DFT results

formula  space group  system  functional  average volume per atom [Å³ per atom]  measured
ilmenite-type ZnGeO3  -  -  DFT (PBEsol)  10  -
Zr4S7Se  P3m1  -  PBE+D3(BJ)  22  -
zinc-blende InSb  F-43m  +1% biaxial strain in the (001) plane  PET-OMat-S (machine-learned potential)  37  unstrained InSb (F-43m): volume = 34.12 Å³/atom (diffraction)
CeRu2Si2  I4/mmm  -3% uniaxial strain along [100]  DFT (PBEsol)  16  unstrained CeRu2Si2 (I4/mmm): volume = 17.15 Å³/atom (diffraction)
HfMoCN  R3m  -  SevenNet-0 (machine-learned potential)  11  -
HfNbV2O8  P2/m  -  CHGNet 0.3.0 (machine-learned potential)  12  -
NbVN2  Imm2  -  DFT (PBE)  10  -
Fe2CoPd  P4/mmm  -1.5% biaxial strain in the (001) plane  EAM (force field)  12  -
MgHfHg6  P-6m2  ε_[0001] = -2.25%, uniaxial  PET-MAD-S 1.6 (machine-learned potential)  22  -
RuRh  P-3m1  -  DFT (PBE)  14  -
TaNbC  P-3m1  -  DFT (LDA)  13  -
Pt3SSe5  P3m1  -  PBE+D3(BJ)  19  -
antiperovskite Cr3GaN  -  -  DFT (PBE)  11  -
PbSnHf2O6  P4/mmm  under an applied pressure of 9 GPa  DFT (PBE)  13  -
CdHg4S5  R3m  -1.6% biaxial strain parallel to (0001)  Stillinger-Weber (force field)  25  -
Ti  Fm-3m  -  GFN1-xTB (tight binding)  18  Ti (P63/mmc): volume = 17.66 Å³/atom (diffraction)
TiWRu3Ni3  Pmm2  +4.5% biaxial strain parallel to (100)  PET-OMat-S (machine-learned potential)  14  -
SnPbSeTe  P4/mmm  -  DFT (PBEsol)  30  -
TaNb3Se6  Pm  +1% biaxial strain parallel to (001)  GFN1-xTB (tight binding)  18  -
2H-SiC  P63mc  -  optB86b-vdW  10  volume = 10.34 Å³/atom (diffraction)
Sr2TiNbO6  P4/mmm  +1.5% biaxial strain parallel to (001)  PET-MAD-S 1.6 (machine-learned potential)  13  -
YGa2Al3N6  P3m1  +1% biaxial strain parallel to (11-20)  DFT (PBE)  12  -
FeNbSe4  P-6m2  -  rev-vdW-DF2  20  -
Zr2V2GeSi  P4mm  -  DFT (PBEsol)  16  -